Computed values

With r2SCAN, we obtain for ThCr$_{2}$Ge$_{2}$ in I4/mmm (remark: doubtful: it includes the strain energy of another functional's geometry) a formation energy of -0.49 eV per atom.

With r2SCAN, we obtain for CoLi5SeO2 in P4/mmm (remark: doubtful) a reciprocal of the direction-averaged inverse hole effective mass of 3.100 m₀.

Calculations on Sn$_{4}$Zn$_{2}$S$_{3}$Se$_{3}$ in C2/m (under an applied pressure of 6 GPa) with PET-OMAD-S (machine-learned potential) yield an atomic volume of 20.3 Å³/atom.

With GAM, we obtain for Ta$_{2}$MoS$_{4}$Te$_{2}$ in P3m1 a density of states within about 0.2 eV of the Fermi energy of 0.695 states/eV per atom.

Calculations on Ba$_{2}$MnNbO$_{6}$ in Fm-3m (alternating spin-up and spin-down (111) planes) with AM05+SOC yield a net magnetic moment μ of 0.00 μ_B/atom.

With PBEsol, we obtain for Mg$_{2}$CuAlS$_{4}$ in I-42m (lattice fixed to that of Mg$_{2}$CuAlSe$_{4}$) a Hill-averaged shear modulus G$_{H}$ of 21.89 GPa, an aggregate Young's modulus Y (VRH) of 53.47 GPa, a single-crystal elastic constant C11 of 52.74 GPa, a single-crystal elastic constant C12 of 20.13 GPa and a single-crystal elastic constant C13 of 20.69 GPa.

Calculations on Cu$_{2}$HgSnSe$_{2}$Te$_{2}$ in P1 (P1 ordered phase, 50% dissimilar pairs) with PET-OMAD-S (machine-learned potential) yield a bulk modulus K of 49 GPa.

With LDA, we obtain for HfSnO$_{4}$ in Pmn2$_{1}$ (uniaxial [001] strain of +2%) an energy relative to the unstrained structure of 1.623 meV per atom and a uniaxial normal stress (compression negative) of 2.228 GPa.

Calculations on Ga$_{7}$P$_{2}$As$_{3}$Sb$_{2}$ in Cm with r2SCAN yield a calculated direct band gap of 0.536 eV.

Calculations on Ba$_{4}$Sn$_{3}$Ge$_{9}$ in Cm (uniaxial [001] strain of -1.6%) with r2SCAN yield a lattice constant a of 11.50 Å, a unit-cell parameter b of 11.40 Å, a c-axis lattice parameter of 8.466 Å, a crystal density of 6.112 g/cm3, a nearest-neighbor distance averaged over all atoms of 2.821 Å and a shortest center-to-vertex distance in the Ba coordination polyhedron of 3.403 Å.

Calculations on Sr$_{2}$In$_{6}$Cd in P-3m1 with PBEsol yield an atomic volume of 27.1 Å³/atom.

Calculations on ZrTiSe$_{3}$Te in Cm (under an applied pressure of 1.5 GPa) with rev-vdW-DF2 yield an atomic volume of 23.6 Å³/atom.

Calculations on Cs2NaAsF6 in Fm-3m with N12-SX yield a calculated direct band gap of 6.206 eV.

Calculations on HfPdAu$_{6}$ in C2 with WC (remark: doubtful: it includes the strain energy of another functional's geometry) yield a total energy minus that of the C2/m configuration in which 50% of pairs are unlike of 6.365 meV per atom.

When C6Al2Cl10N2S4 (P-1) is measured, the volume is 22.63 Å³/atom (293 K, diffraction). Calculations on C$_{6}$Al$_{2}$Cl$_{10}$N$_{2}$S$_{4}$ in P-1 with rVV10 yield an atomic volume of 21.6 Å³/atom.

Experimentally, InAs (cubic, F-43m) has a formation enthalpy of -58 kJ/mol. With r²SCAN+rVV10, we obtain for rock-salt InAs in Fm-3m a formation energy of -0.16 eV per atom.

With PBEsol+DMFT, we obtain for Fe2Co2Si in R-3m a calculated energy gap of 0.00 eV.

With r2SCAN, we obtain for Sc$_{4}$NbGa$_{3}$ in I4/mmm an atomic volume of 19.1 Å³/atom.

Calculations on Pb$_{2}$Si$_{2}$CGe$_{3}$ in Cmm2 with r²SCAN+rVV10 yield a density of states within about 0.2 eV of the Fermi energy of 0.345 states/eV per atom.

Calculations on CdAl$_{8}$ in I4/mmm with r2SCAN yield a crystal density of 3.634 g/cm3, a nearest-neighbor distance averaged over all atoms of 2.805 Å, a lattice constant a of 8.629 Å, a c-axis lattice parameter of 4.029 Å and a mean bond length between the Cd site and its 12 nearest neighbours of 2.906 Å.

With PBEsol, we obtain for CuPd$_{2}$In$_{2}$ in P-3m1 a density of states within about 0.2 eV of the Fermi energy of 0.419 states/eV per atom.

Calculations on Sr$_{2}$CaB$_{2}$Se$_{6}$ in C2/m with PBEsol yield a formation energy of -1.05 eV per atom.

When Ti9O17 (P-1) is measured, the volume is 10.53 Å³/atom (diffraction). Calculations on Magnéli phase Ti$_{9}$O$_{17}$ with PET-OMat-S (machine-learned potential) yield an atomic volume of 10.8 Å³/atom.

Calculations on MgHgPbSnTe4 in P2/m with r2SCAN yield a crystal density of 7.196 g/cm3, a nearest-neighbor distance averaged over all atoms of 3.075 Å, a lattice constant a of 7.669 Å, a unit-cell parameter b of 4.408 Å, a c-axis lattice parameter of 7.717 Å and a lattice angle β of the conventional cell of 110.2 deg.

With r2SCAN, we obtain for Rb$_{2}$InBiCl$_{6}$ in R3 an atomic volume of 35.0 Å³/atom.

Calculations on Ga5AlAs4Sb2 in P3m1 with PET-OMat-S (machine-learned potential) yield a formation energy of -0.25 eV per atom.

With N12, we obtain for Mo$_{4}$N$_{3}$ in I4/mmm (lattice fixed to that of Ti$_{4}$N$_{3}$) a density of states within about 0.2 eV of the Fermi energy of 0.839 states/eV per atom.

With GFN1-xTB (tight binding), we obtain for GaAl$_{2}$P$_{3}$ in Cc (uniaxial [100] strain of +1%) an energy relative to the unstrained structure of 0.659 meV per atom and a uniaxial normal stress (compression negative) of 0.992 GPa.

With r2SCAN, we obtain for Zr3TiAs4 in P3m1 an atomic volume of 19.7 Å³/atom.

Calculations on WMo3 in P2/m (-0.75% uniaxial strain along [001]) with WC yield a density of states within about 0.2 eV of the Fermi energy of 0.592 states/eV per atom and an average Fermi velocity of 7.062 10⁵ m/s.

With r2SCAN, we obtain for Cd3PbSe4 in Pm-3m a calculated energy gap of 0.00 eV.

Calculations on Sc$_{4}$Ir$_{3}$ in R-3m (uniaxial [11-20] strain of -0.5%) with PET-OMat-S (machine-learned potential) yield an atomic volume of 18.9 Å³/atom.